Calculated properties

MACE-MPA-0 (machine-learned potential) predicts that GaAl5N3P3 [Cm] has an average volume per atom of 15.1 A^3/atom.

In experiments on unstrained HfGeO4 (I41/a), the volume is 10.34 Å³/atom (diffraction). PET-OMAD-S+D3(BJ) (machine-learned potential) gives scheelite-type hafnium germanate (under biaxial strain of +3% in the (001) plane) an average volume per atom of 10.5 A^3/atom.

PET-OMAD-S (machine-learned potential) gives Ge6SiC5 [Cm] an average volume per atom of 13.4 A^3/atom.

rev-vdW-DF2 gives PbMgS2 [R3m] an average volume per atom of 28.1 A^3/atom.

Measurements on Si (Fd-3m) at ambient pressure find a volume of 20.02 Å³/atom (diffraction). DFT (LDA) predicts that R8 elemental silicon (at 5 GPa) has an average volume per atom of 16.5 A^3/atom.

GFN1-xTB (tight binding) predicts that ordered Ga0.75Al0.25As0.75Sb0.25 [Cm] has an average volume per atom of 24.5 A^3/atom.

MACE-MPA-0 (machine-learned potential) predicts that NbRu3O8 [R-3] (-2.4% [1-100] uniaxial strain) has an average volume per atom of 10.3 A^3/atom.

CHGNet 0.3.0+D3(BJ) (machine-learned potential) gives ordered PbZr0.5Ti0.5O3 [P4mm] (-2% [001] uniaxial strain) an average volume per atom of 13.7 A^3/atom.

When SbNbO4 (Pna21) is measured, the volume is 13.47 Å³/atom (diffraction). PBE+D3(BJ) predicts that SbNbO4 [P-6m2] has an average volume per atom of 13.0 A^3/atom.

In experiments on CdSe (P63mc), the volume is 28.05 Å³/atom (diffraction). WC gives wurtzite cadmium(II) selenide an average volume per atom of 28.1 A^3/atom.

PBE+U predicts that CdMnTe2 [Cm] has an average volume per atom of 35.0 A^3/atom.

Stillinger-Weber (force field) predicts that ordered Hg0.125Zn0.875Se0.5S0.5 [Pm] has an average volume per atom of 22.1 A^3/atom.

When unstrained K2PO3F (Pnma) is measured, the volume is 16.29 Å³/atom (diffraction). PET-OMat-S (machine-learned potential) gives K2PO3F (dipotassium fluorophosphate) [Pnma] (-1.2% [100] uniaxial strain) an average volume per atom of 17.1 A^3/atom.

PET-MAD-S 1.6 (machine-learned potential) gives Sc2GaN3 [P-3m1] an average volume per atom of 10.6 A^3/atom.

SCAN gives HfOS (hafnium oxysulfide) [P213] an average volume per atom of 15.0 A^3/atom.

rigid-ion Morse (force field) gives MgZnSiO4 [Imma] (+2.4% [010] uniaxial strain) an average volume per atom of 9.6 A^3/atom.

DFT-PBEsol predicts that CSi3 [R3m] has an average volume per atom of 14.3 A^3/atom.

PBE+U predicts that Fe2S2O9 [Fdd2] has an average volume per atom of 17.1 A^3/atom.

In experiments on Pt (Fm-3m), the volume is 15.09 Å³/atom (diffraction). TPSS gives Pt (platinum) an average volume per atom of 15.3 A^3/atom.

SevenNet-0 (machine-learned potential) predicts that ordered PbS0.6Te0.4 [I4/mmm] has an average volume per atom of 30.5 A^3/atom.

Experimentally, AgInO2 (R-3m) has a volume of 14.63 Å³/atom (diffraction). DFT (LDA) gives delafossite silver indium oxide [R-3m] an average volume per atom of 14.2 A^3/atom.

When unstrained LiH (Fm-3m) is measured, the volume is 8.16 Å³/atom (diffraction). PET-OMAD-S (machine-learned potential) gives rocksalt lithium hydride (under biaxial strain of +2% in the (001) plane) an average volume per atom of 8.0 A^3/atom.

SevenNet-0 (machine-learned potential) gives HfMoNi [Imma] (under biaxial strain of -1.5% in the (001) plane) an average volume per atom of 16.0 A^3/atom.

In experiments on ZrO2 (P21/c), the volume is 11.73 Å³/atom (298 K, diffraction). rigid-ion Morse (force field) predicts that ZrO2 (zirconium(IV) oxide) [C2/m] has an average volume per atom of 15.1 A^3/atom.